DFT results

1. orthorhombic strontium difluoride(010), 7.5 Å thin film: DFT-PBE electron affinity 1.16 eV
2. magnesium metatitanate [P4mm]: DFT (LDA) average volume per atom 11.7 A^3/atom [experiment: MgTiO3 (R-3): volume 10.25 Å³/atom (diffraction)]
3. Cu4Sc3Y [Im-3m]: DFT-PBEsol enthalpy of formation -0.24 eV/atom
4. FePtNi2 [Pmmm], (110) surface, 8.3 Å film: DFT-PBE (remark: doubtful: it includes the strain energy of another functional's geometry) E_surf 1.64 J/m^2
5. Al2GaIn3As6 [P3m1], neutral gallium on the arsenic site (site 2 of 6), 36-atom supercell, elemental reference states: DFT-r2SCAN energy of formation 2.28 eV
6. VSSe [P3m1]: DFT (LDA) (remark: doubtful: it includes the strain energy of another functional's geometry) enthalpy of formation -0.94 eV/atom
7. InBi2SbTe6, 2D sheet: DFT-r2SCAN (remark: doubtful) VBM depth below vacuum 5.25 eV
8. CsNiCl3-type caesium cadmium bromide(10-10), 19.8 Å thin film: PET-MAD-S 1.6 (machine-learned potential) E_surf 0.11 J/m^2
9. WC [F-43m]: revPBE electronic DOS in a window of about ±0.4 eV centered on the Fermi energy 0.557 states/eV per atom
10. cobalt dichloride, lithium at the cobalt position in a sheet, 14.3% Li substitution: DFT-r2SCAN VBM depth below vacuum 6.98 eV
11. Ga4CdAs4S(11-20) [R3m], 6.0 Å thin film: DFT-r2SCAN avg. NN distance r_NN 2.412 Å, geometric slab thickness excluding atomic radii 4.499 Å, minimum interatomic distance 2.230 Å
12. W2MoSi6 [Fmmm]: MACE-MPA-0 (machine-learned potential) arithmetic mean of the Voigt and Reuss shear moduli 192.5 GPa, Young's modulus (Voigt–Reuss–Hill average) 472.2 GPa
13. potassium hexafluorotitanate(IV) [P-3m1], neutral fluorine interstitial, 27-atom supercell, elemental reference states: DFT-PBEsol energy of formation 0.91 eV
14. Al2CS(11-20) [R3m], 13.8 Å thin film: DFT-PBE electron affinity 3.86 eV
15. alpha-quartz silicon dioxide: non-SCC DFTB (tight binding) average volume per atom 12.3 A^3/atom [experiment: volume 12.55 Å³/atom (diffraction)]
16. Sn2Pb3SSe4(11-20) [R3m], 4.2 Å thin film: DFT-r2SCAN VBM depth below vacuum 4.80 eV
17. B1 barium monotelluride: optB88-vdW computed E_gap 2.11 eV
18. Ga2NP [P3m1], neutral vacant phosphorus site (site 1 of 2), 32-atom supercell, elemental reference states: DFT-r2SCAN energy of formation 2.01 eV
19. potassium hexafluorobromate(V) [R-3], (11-20) slab, 7.6 Å thin film: DFT-PBEsol VBM depth below vacuum 8.61 eV
20. Zn2Mg3O5(100) [C2/m], 12.8 Å thin film: SevenNet-l3i5 (machine-learned potential) E_surf 2.15 J/m^2
21. TaPt6GeSi [P-6]: PET-OMAD-S (machine-learned potential) (remark: doubtful: the cell and its end members may not have kept one structure) ΔE_mix vs. P-6 Pt6Ge2Si and P-6 Pt6Ta2Si 29.80 meV/atom
22. SnGeSe2 [Pmc21], sheet, 1 layer: DFT (LDA) (remark: doubtful: it includes the strain energy of another functional's geometry) enthalpy of formation -0.14 eV/atom
23. HfSn2Te3Se3, sheet: PET-MAD-S 1.6 (machine-learned potential) E_mix (reference: HfSn2Se6 and HfSn2Te6 sheets of the same type) -0.343 meV/atom
24. As4S3Se3 [Cm], sheet, 3 layers: DFT (LDA) (remark: doubtful) VBM depth below vacuum 5.07 eV
25. Cs2AgInClF5 [I4mm]: PET-MAD-S 1.6 (machine-learned potential) average volume per atom 20.8 A^3/atom
26. Sn3MgO4 [Pmm2], neutral magnesium on the tin site (site 2 of 2), 32-atom supercell, elemental reference states: rev-vdW-DF2 energy of formation -1.98 eV
27. Ga2SeS [P3m1], sheet, 4 layers: r2SCAN+D3(BJ) avg. NN distance r_NN 2.392 Å, geometric thickness (center to center of the outermost atoms) 28.34 Å, mean interlayer d-spacing 7.892 Å
28. ZnLi(110) [Pm-3m], 6.4 Å thin film: PBE+D3 electron work function 3.64 eV
29. In2ClBr [Amm2], 2D sheet, layer count 3: vdW-DF-cx computed min. direct gap 1.544 eV
30. Sn3Ge2SiN8 [Pm], neutral N vacancy (site 2 of 8), 28-atom cell: DFT-PBEsol average nearest-neighbor outward relaxation at the defect site -0.156 Å, largest host-atom relaxation distance 0.443 Å
31. HfSn3S8 [R-3m]: DFT (LDA) computed largest energy gap near the Fermi level 0.527 eV, computed ε(lowest unoccupied) − ε(highest occupied) 0.527 eV
32. CrAsBr [R3m], silicon at the arsenic position (site 2 of 2), 6.25% Si substitution: DFT-PBEsol cell length a 7.101 Å, lattice parameter c 17.06 Å, doped-site bond distance d_avg, averaged over the 3 nearest neighbours 2.402 Å, ΔV/V (per-atom volumes) 0.351 %